First-principles data

| crystal | symmetry | case | theory | remark | result | experiment |
|---|---|---|---|---|---|---|
| LiSrBiMoO6 | P21 | - | HSE06 | - | calculated energy band gap 3.41 eV | - |
| TaN | C2/m, no. 12 | - | r²SCAN | - | cell volume per atom 11.9 Å³/atom | TaN (P6/mmm): volume = 11.31 Å³/atom (diffraction) |
| InAlO3 | Pnma, no. 62 | H_i defect | a hydrogen-like model (on r²SCAN's band mass) | a hydrogen-like estimate | depth of the deepest CTL from the closest band edge (DD-RSH-CAM functional) 0.06 eV; Hi donor transition level below the CBM, calculated with DD-RSH-CAM 0.06 eV | - |
| RbLaIr4Ge2Si2 | P4/mmm, no. 123 | - | r²SCAN | - | E_form -0.74 eV atom⁻¹ | - |
| RuPd | P4/nmm, no. 129 | - | r²SCAN | - | compression modulus 236 GPa | - |
| HfZrFe4Si2 | P4/mmm | (110) surface, no spin | r²SCAN | may be polar | surface energy γ 2.82 J m⁻² | - |
| La5Sb2Te2 | I4/mmm, no. 139 | - | r²SCAN+rVV10 | - | crystal density 6.54 g/cm^3; energy above the convex hull of competing phases 11 meV/atom; crystal binding energy relative to isolated atoms 5.04 eV atom⁻¹; density of states at the Fermi energy 0.54 per eV per atom | - |
| Ti47CuGe48 | Pm | - | r²SCAN | - | crystal density 6.29 g/cm^3; crystal binding energy relative to isolated atoms 4.87 eV atom⁻¹; density of states at the Fermi energy 0.314 per eV per atom | - |